Task: estimate the MEAM (force field) result for L10 iron platinum (P4/mmm) (-0.5% biaxial strain in the (001) plane) (remark: without LO-TO splitting).
Answer: highest zone-center phonon frequency 224 cm⁻¹

Task: estimate the PBE result for orthorhombic hafnium silicate (Ima2) (+1% uniaxial strain along [100], other dimensions held).
Answer: mean electron effective mass 0.78 electron masses

Task: estimate the AM05 result for rhombohedral ZnCd3SeTe3 (R3m).
Answer: formation energy -0.3 eV per atom

Task: estimate the SevenNet-l3i5 (machine-learned potential) result for Na2Te (P63/mmc).
Answer: formation energy -0.9 eV per atom
In the lab, Na2Te (Fm-3m) shows a formation enthalpy of -84 kcal/mol (298 K).

Task: estimate the PBE result for HfReS2Te2 (Imm2) (-1% biaxial strain in the (001) plane).
Answer: density of states within about 0.4 eV of the Fermi level 0.458 states/eV per atom, energy relative to the unstrained cell 1.259 meV/atom and mean in-plane stress, positive in tension -0.876 GPa

Q: What does r²SCAN give for CsCl-type rubidium iodide (Pm-3m) (-1% biaxial strain in the (001) plane)?
A: The volume is 43 Å³ per atom.
Experimentally, unstrained RbI (Fm-3m) has a volume of 49.21 Å³/atom (diffraction).

Q: What does PBEsol give for monoclinic Ga3Sc2YN6 (Cm)?
A: The volume is 11 Å³ per atom.

Task: estimate the SevenNet-0+D3(BJ) (machine-learned potential) result for trigonal Mo2Se3Te (P3m1) (+2.4% biaxial strain in the (0001) plane, other dimensions held).
Answer: energy relative to the unstrained cell 15.24 meV/atom and mean in-plane stress, positive in tension 4.537 GPa

Q: What does PBE give for Ni4MnCu3 (I4/mmm)?
A: The net magnetic moment is 0.6 μB per atom.

Q: What does HSE06@PBE give for tetragonal Hf2CaBaO6 (P4/mmm) (on the lattice of BaPbHf2O6)?
A: The calculated smallest direct gap is 5.718 eV.

Q: What does PET-OMAD-S (machine-learned potential) give for Cs2YAgCl6 (Fm-3m) (-1% biaxial strain in the (001) plane)?
A: The volume is 29 Å³ per atom.

Task: estimate the optB88-vdW result for WSTe (R3m) (-0.5% biaxial strain in the (0001) plane) (remark: without LO-TO splitting).
Answer: highest zone-center phonon frequency 384 cm⁻¹

Task: estimate the r²SCAN result for Li6CSe (P-6m2) (at 3 GPa).
Answer: volume 13 Å³ per atom

Q: What does LDA give for Li7TaO6 (R3) (-1% uniaxial strain along [0001])?
A: The lattice constant a is 5.461 Å, the lattice constant c is 14.27 Å, the density is 4.401 g/cm³, the mean distance to the nearest neighbour is 1.886 Å, the shortest distance from O to its first shell of neighbours is 1.827 Å and the longest distance from O to its first shell of neighbours is 2.047 Å.

Q: What does PBEsol give for cubic perovskite barium zirconate (remark: doubtful: it includes the strain energy of another functional's geometry)?
A: The formation energy is -3.4 eV per atom.
As measured, it has a formation enthalpy of -3.689 eV/atom (298 K, Barin's thermochemical tables).

Task: estimate the r²SCAN result for In2PAs (P-4m2) (remark: without LO-TO splitting).
Answer: highest zone-center phonon frequency 298 cm⁻¹

Task: estimate the PW91 result for monoclinic Ti2Zr2Si3Ge (Pm) (+2.25% shear strain between [100] and [001]).
Answer: density of states within about 0.2 eV of the Fermi level 0.293 states/eV per atom

Task: estimate the r²SCAN result for tetragonal lead hafnate (I4/m).
Answer: calculated smallest direct gap 2.809 eV
Measurements on PbHfO3 (perovskite, Pbam) find a band gap of 3.4 eV (optical measurement).

Q: What does PBEsol give for zinc-blende copper(I) chloride (F-43m)?
A: The density is 4.428 g/cm³, the mean distance to the nearest neighbour is 2.293 Å, the lattice constant a is 5.296 Å and the mean distance from the Cl site to its 4 nearest neighbours is 2.293 Å.
In experiments on it, the density is 4139 kg/m³, or 4.139 g/cm³ and a = 5.417 Å (zincblende).

Q: What does LDA give for B2 thallium bromide?
A: The volume is 28 Å³ per atom.
When it is measured, the volume is 31.52 Å³/atom (diffraction).

Q: What does WC give for monoclinic Al4Fe2Be5 (C2/m) (-3.6% biaxial strain in the (001) plane)?
A: The density of states within about 0.4 eV of the Fermi level is 0.377 states/eV per atom.

Q: What does PBE+U give for Cs3V2O2F7 (C2/c)?
A: The lattice constant a is 6.451 Å, the lattice constant b is 11.16 Å, the lattice constant c is 15.46 Å and the β of the conventional cell is 90.50 °.

Q: What does r2SCAN+rVV10 give for trigonal GeSSe (P3m1)?
A: The calculated smallest direct gap is 0.935 eV.

Task: estimate the revPBE result for cubic Fe4ZrSr (F-43m) (at 4 GPa).
Answer: net magnetic moment 1.1 μB per atom